Simulation summary

## InAl4P3As2 (Imm2, #44)
DFT (LDA) results
remark: doubtful
electron band mass: 0.37 mₑ

## m-ZrO2
HSE06@PBE results
calculated VBM–CBM gap: 5.6 eV
measured: band gap = 5.5 eV

## AgP2BiSe6 (R-3, #148), substitutional Te on the Se site (Te(Se)) (1-fold site), 1/24 substitution
r2SCAN+D3(BJ) results
a-axis lattice constant: 6.687 angstrom
unit cell dimension c: 40.06 angstrom
average distance from the dopant atom to the nearest neighboring atom: 2.440 angstrom
ΔV_atom/V_atom: 0.963 %

## PdTa2S2Se4 (Cm)
PBE+D3(BJ) results
a-axis lattice constant: 12.12 angstrom
b-axis lattice constant: 3.311 angstrom
unit cell dimension c: 10.09 angstrom
ρ_calc: 7.670 g/cm³
⟨dNN⟩: 2.475 angstrom
angle β between the conventional lattice vectors a and c: 114.9 deg

## Hf4Ni7Ge6 (Im-3m)
DFT (PBE) results
electronic DOS in a window of about ±0.4 eV centered on the Fermi energy: 0.745 states/eV per atom

## Zr3TiN4 (zirconium titanium nitride) (Pm-3m, #221), neutral Zr vacancy (V(Zr)), 32-atom simulation cell, with respect to the elemental phases
PET-OMAD-S (machine-learned potential) results
E_f: 3.9 eV

## intermetallic Cd5AgIn2 (I4/mmm, #139)
DFT (PBEsol) results
remark: doubtful: the cell and its end members may not have kept one structure
ΔH_mix relative to Ag3In (Pm-3m) and Cd3In (Pm-3m): 12.44 meV/atom

## corundum V2O3 (R-3c, #167), neutral vanadium vacancy (Vac(V)), 40 atoms per supercell
DFT (PBE) results
electronic DOS in a window of about ±0.4 eV centered on the Fermi energy: 0.543 states/eV per atom
spin polarization near the Fermi level: 33.34 %
M_tot per cell: 15.43 Bohr magnetons
largest atomic spin magnetic moment: 1.384 Bohr magnetons

## cubic CsPbBr3
MACE-MPA-0 (machine-learned potential) results
V/N: 43 Å^3/atom
measured: volume = 40.45 Å³/atom (diffraction)

## NaCu4S2O2 (P3m1)
DFT (PBE) results
electronic DOS in a window of about ±0.4 eV centered on the Fermi energy: 0.344 states/eV per atom

## ZrTiS4 (zirconium titanium sulfide) (P-3m1, #164), substitutional Br on the S site (Br(S)) (next to 3 Zr), 1/16 substitution
PBE+D3(BJ) results
a-axis lattice constant: 3.498 angstrom
unit cell dimension c: 11.38 angstrom
mean dopant–neighbour distance over the 3 closest atoms: 2.743 angstrom
ΔV_atom/V_atom: 1.050 %

## 1T-SnSe2 (P-3m1), sheet, 1 layer
hybrid DFT (HSE06) results
calculated Eg (direct): 1.797 eV
measured: bulk SnSe2 (CdI2 type (C6), P-3m1): smallest direct gap = 1.62 eV (direct transition, optical absorption)

## WTe2 (tungsten telluride) (Pmn21, #31), 2D slab, thickness 1 layer
PBE+D3(BJ) results
cleaving energy: 0.6 J/m²

## CdCl2 (cadmium chloride) (R-3m, #166), 2D slab, number of layers: 2
DFT (LDA) results
EA: 4.6 eV

## Li3AlGa2S6 (lithium aluminum gallium sulfide) (C2, #5), 2D slab, number of layers: 2
r2SCAN+D3(BJ)-ATM results
cleaving energy: 0.2 J/m²

## HfZrN2 (hafnium zirconium nitride) (P-6m2, #187), (11-20) facet, 4.7 Å thick layer
PET-OMAD-S (machine-learned potential) results
surface energy σ: 2.5 J/m²

## wurtzite InAs (10-10) surface (P63mc, #186), 11.2 Å thick layer
DFT (PBEsol) results
EA: 4.3 eV
measured: InAs (zincblende, F-43m): electron affinity = 4.9 eV (298 K)

## beta-Si3N4 (0001) surface, 5.9 Å thick layer
WC results
remark: doubtful: it includes the strain energy of another functional's geometry
surface energy σ: 2.7 J/m²
measured: Si3N4 (phase not stated): mean surface energy = 1.8 J/m² (powder, clean, not oxidised)

## Ta2As3P (C2/m, #12)
DFT (PBE) results
V/N: 18 Å^3/atom

## Mo2N (molybdenum nitride) (R-3m, #166), (10-11) facet, 4.9 Å thick layer
DFT (PBE) results
electron work function: 4.1 eV
measured: Mo2N (phase not stated): work function = 5.33 eV

## In2SeS (P3m1, #156), 2D slab, number of layers: 2
PBE+D3 results
remark: doubtful
ionization potential (IP): 6.0 eV

## AlN (aluminum nitride) (F-43m, #216), (110) facet, 12.4 Å thick layer
PBE0@PBE results
calculated VBM–CBM gap: 4.7 eV
measured: bulk AlN (zincblende, F-43m): band gap = 5.34 eV

## CsICl2 (11-20) surface (R-3m, #166), 12.0 Å thick layer
DFT (LDA) results
ionization potential (IP): 5.9 eV

## 1T-CrTe2
r2SCAN+rVV10 results
remark: doubtful: it includes the strain energy of another functional's geometry
ΔHf: -0.4 eV per atom